DFT results

Formula & Space group & System & experimental value & Functional & Remark & Result \\
\hline
Cu2RuY4Zn & R-3m, rhombohedral & Cu-site Co, 1 of 8 replaced & - & HSE & - & substitutional energy 0.84 eV \\
In3AlP2As2 & C2 & neutral Cu interstitial, 32-atom cell, from the pure elements & - & r²SCAN & doubtful & energy of formation 1.87 eV \\
AuInO2 & R-3m, rhombohedral & - & - & r2SCANh & - & volume 14.6 Å³/atom \\
NaO2Pr & I41/amd, tetragonal & (001)-oriented surface, 5.4 Å thin film & - & GGA-PBEsol & - & vacuum work function 1.75 eV \\
Ga2AlP3 & C2 & (100) surface, 5.8 Å film & - & GGA-PBEsol & - & ionization potential 5.45 eV \\
AlAs6B3Ga2 & Cm, monoclinic & neutral B interstitial, 48-atom cell, chemical potentials of the pure elements & - & PBEsol+D3(BJ) & doubtful: it includes the strain energy of another functional's geometry & energy of formation 2.64 eV \\
Cu2NiZn3 & P-3m1, trigonal & (10-10)-oriented surface, 3.5 Å thin film & - & GGA-PBEsol & - & vacuum work function 4.00 eV \\
B2GeMg2Rh5 & P4/mbm, tetragonal & Ge-site Ga, 1 of 4 replaced & - & r²SCAN & - & substitutional energy -0.38 eV \\
M'-type O4TaY & - & Ta-site Mn, 1 of 4 replaced & O4TaY (P2/c): optical gap 5.1 eV (at an unstated temperature, from absorption and luminescence, on a powder) & HSE & - & theoretical largest Eg near the Fermi energy 2.037 eV; theoretical highest occupied to lowest unoccupied eigenvalue gap 2.037 eV; total magnetization of the cell 2 Bohr magnetons; maximum local spin moment 1.926 Bohr magnetons \\
BiGePd & C2/m, monoclinic & (001)-oriented surface, 15.0 Å thin film & - & GGA-PBEsol & doubtful & vacuum work function 4.12 eV \\
Mg2Hg6SeSTe6 & Pm & - & - & GGA-PBEsol & - & volume 32.0 Å³/atom \\
F6MgRa2 & I4/mmm, tetragonal & neutral missing Ra atom, supercell size: 45 atoms & - & MS2 & - & total magnetization of the cell 2 Bohr magnetons; maximum local spin moment 0.297 Bohr magnetons \\